Calculated properties

formula & space group & functional & remark & result & lab value \\
\hline
SrNb2O4 & Pbcm & HSE06 & - & calculated least direct gap 2.29 eV; calculated band gap with spin-orbit coupling 1.94 eV & - \\
SrAg2SiS4 & I222 & HSE06 & - & calculated least direct gap 2.09 eV & - \\
In$_{5}$P$_{3}$Te$_{3}$ & Cm, no. 8 & HSE06 & - & calculated least direct gap 0.35 eV; calculated band gap with spin-orbit coupling 0.33 eV & - \\
Ba$_{2}$YAg$_{5}$S$_{6}$ & C2/m, no. 12 & HSE06 & - & calculated least direct gap 2.41 eV; calculated band gap with spin-orbit coupling 2.20 eV & - \\
Ba$_{8}$As$_{5}$Cl & I$\bar{4}$, no. 82 & HSE06 & - & calculated least direct gap 1.66 eV & - \\
BiCrO3 & Pnma & HSE06 & - & calculated least direct gap 3.55 eV; calculated band gap with spin-orbit coupling 2.83 eV & BiCrO3 (C2/c): band gap 2.7 eV (approximate value) \\
double perovskite Sr$_{2}$SmBiO$_{6}$ & - & HSE06 & 4f levels left out & calculated least direct gap 4.11 eV; calculated band gap with spin-orbit coupling 3.82 eV & - \\
Sr$_{3}$As$_{4}$ & Fdd2, no. 43 & HSE06 & - & calculated least direct gap 1.40 eV; calculated band gap with spin-orbit coupling 1.12 eV & - \\
Sr2MnO4 & I4/mmm & r2SCAN+U & - & calculated least direct gap 1.22 eV & - \\
Sr4CaO5 & C2/m & HSE06 & - & calculated least direct gap 5.00 eV; calculated band gap with spin-orbit coupling 4.84 eV & - \\
M-LiTa$_{3}$O$_{8}$ & - & HSE06 & - & calculated least direct gap 5.09 eV & - \\
RbTlO & C2/m, no. 12 & HSE06 & - & calculated least direct gap 2.55 eV; calculated band gap with spin-orbit coupling 1.97 eV & - \\
Gd₂US₅ & Pnma, #62 & HSE06 & - & calculated least direct gap 1.61 eV & - \\
layered antiperovskite Li$_{7}$O$_{2}$Br$_{3}$ & I4/mmm, no. 139 & r2SCAN & - & calculated least direct gap 5.61 eV & - \\
shortite Na$_{2}$Ca$_{2}$(CO$_{3}$)$_{3}$ & - & HSE06 & - & calculated least direct gap 6.74 eV & optical gap 6.05 eV (powder, UV cutoff edge in diffuse reflectance) \\
InGaSe$_{3}$ & P6$_{1}$, no. 169 & HSE06 & - & calculated least direct gap 2.33 eV & - \\
Zn$_{2}$TaN$_{3}$ & Cmc2$_{1}$, no. 36 & HSE06 & - & calculated least direct gap 3.55 eV; calculated band gap with spin-orbit coupling 3.46 eV & Zn2TaN3 (alloy, P63mc): band gap 2.4 eV (film, UV-Vis absorption) \\
matlockite PbClF & - & HSE06 & - & calculated least direct gap 4.59 eV & optical gap 4.59 eV (single crystal, transmission edge) \\
Na2CdTe2 & Ibam & HSE06 & - & calculated least direct gap 2.23 eV & - \\
Mg$_{3}$BN$_{3}$ & P4/mmm, no. 123 & HSE06 & - & calculated least direct gap 1.54 eV & - \\
LaP$_{3}$O$_{9}$ & C222$_{1}$, no. 20 & HSE06 & - & calculated least direct gap 7.55 eV & - \\
Sn$_{6}$SiO$_{8}$ & P2$_{1}$, no. 4 & HSE06 & - & calculated least direct gap 2.71 eV; calculated band gap with spin-orbit coupling 2.62 eV & - \\
Ag2CdSiTe4 & I-42m & HSE06 & - & calculated least direct gap 1.11 eV; calculated band gap with spin-orbit coupling 0.88 eV & - \\
K2TlGdI6 & P21/c & HSE06 & - & calculated least direct gap 3.67 eV; calculated band gap with spin-orbit coupling 3.28 eV & - \\